NbCo3Zn2 (P4/mmm) / r2SCAN / theoretical E_gap: 0.00 eV
SnSi₅N₈ (#6), +2.25% shear strain between [010] and [001] / HSE06 / theoretical E_gap: 4.64 eV
Fe₃CuPtNi₇ (#47) / PBEsol+DMFT / theoretical E_gap: 0.00 eV
Fe₃Co₂PtNi₂ (#69) / LDA / theoretical E_gap: 0.00 eV
Sn₄S₃Te (#65) / revM11 (remark: doubtful) / theoretical E_gap: 3.22 eV
Sr₂MgSe₃ (#71) / M08-SO / theoretical E_gap: 4.74 eV
CrRu₂MgZn (#59), +2.25% biaxial strain in the (100) plane / HSE06 / theoretical E_gap: 0.00 eV
Ba₂UCdO₆ (#225) / DSH / theoretical E_gap: 5.03 eV
VW₃ (#71), -1.6% biaxial strain in the (010) plane / MS-B86bl / theoretical E_gap: 0.00 eV
WTaSSe3 (C2/m) / rev-vdW-DF2 / theoretical E_gap: 0.00 eV
Ba₄CaO₅ (#87) / PBEsol+D3 / theoretical E_gap: 1.99 eV
zinc tungsten oxide (ZnWO₄) (#88) / revPBE0 / theoretical E_gap: 4.42 eV
GaP (R-3m), +4.5% shear strain between [11-20] and [1-100] / PBE0@PBE / theoretical E_gap: 1.81 eV; vs expt.: unstrained GaP (phase not stated): band gap = 2.26 eV (indirect, approximate)
R-12 (CCl₂F₂) (#43) / rev-vdW-DF2 / theoretical E_gap: 5.38 eV
B2 cobalt monosilicide, +1% uniaxial strain along [111] / WC / theoretical E_gap: 0.00 eV
Cu3AsS2Se2 (Fmm2), +2.4% biaxial strain in the (100) plane / PBEsol / theoretical E_gap: 0.00 eV
RuIn₃ (#136) / r2SCAN / theoretical E_gap: 0.39 eV
NbMoS₄ (#160), +3% shear strain between [11-20] and [1-100] / HISS / theoretical E_gap: 0.00 eV
Nb₂WMo (#225) / MS1 / theoretical E_gap: 0.00 eV
PbMoF₆ (#149), -3% uniaxial strain along [0001] / HSE06 / theoretical E_gap: 2.08 eV
Cd2SbPO6 (Cmcm), on the lattice of Mg2SbPO6 / HSE06 / theoretical E_gap: 4.42 eV
Ga₅Sb₃Se₃ (#25) / HSE06 / theoretical E_gap: 0.80 eV
BaSr2Zn4 (Immm) / HSE06 / theoretical E_gap: 0.00 eV
FeZn₆ (#225), no spin / LDA / theoretical E_gap: 0.00 eV
MnGeSe₃ (#63) / MGGAC / theoretical E_gap: 0.00 eV
Cd4Zn4Se7Te (P3m1) / BLYP / theoretical E_gap: 0.00 eV
W₈Re (#139), on the lattice of Nb8Re / HSE12s / theoretical E_gap: 0.00 eV
Cs₂HgSe₂ (#12) / r²SCAN+D4 / theoretical E_gap: 2.13 eV; vs expt.: Cs2HgSe2 (Pbam): optical gap = 2.9 eV (powder, diffuse reflectance onset)
dimagnesium iron hexahydride (Mg₂FeH₆) (#225), +2.25% shear strain between [110] and [001] / PBE0 / theoretical E_gap: 4.65 eV
In3B2As5 (Imm2) / PBEsol+D3(BJ) / theoretical E_gap: 0.00 eV
IrPtAg₂Al₄ (#99) / HSE06 / theoretical E_gap: 0.00 eV
HgCd₄Se₂Te₃ (#160) / SOGGA / theoretical E_gap: 0.00 eV